Task: estimate the MACE-MPA-0 (machine-learned potential) result for WMo2CrN4 [P3m1] (under biaxial strain of -1% in the (0001) plane).
Answer: cell volume per atom 10 Å³ per atom

Q: What does DFT-PBE give for Mg3Hg3Se5S [Cm] (under biaxial strain of +0.5% in the (001) plane)?
A: The cell volume per atom is 28 Å³ per atom.

Task: estimate the PBE+D3(BJ) result for Pt2SSe3 [Cm] (-1.6% biaxial strain in the (100) plane).
Answer: cell volume per atom 19 Å³ per atom

Task: estimate the r2SCAN+D3(BJ) result for HfZrCl8 [P2] (under biaxial strain of +0.75% in the (001) plane).
Answer: cell volume per atom 27 Å³ per atom

Task: estimate the DFT (r2SCAN) result for MoW2S9 [Cmmm] (at a pressure of 2 GPa).
Answer: cell volume per atom 27 Å³ per atom

Task: estimate the DFT (r2SCAN) result for ZrTaGe2 [P4/mmm].
Answer: cell volume per atom 19 Å³ per atom

Q: What does PBE+D3(BJ) give for CdO [Fm-3m]?
A: The cell volume per atom is 13 Å³ per atom.
In experiments on CdO (Fm-3m), the volume is 12.94 Å³/atom (diffraction).

Task: estimate the GFN1-xTB (tight binding) result for 3R-WS2 [R3m] (-3.6% biaxial strain in the (0001) plane).
Answer: cell volume per atom 16 Å³ per atom
When unstrained WS2 (R3m) is measured, the volume is 17.74 Å³/atom (diffraction).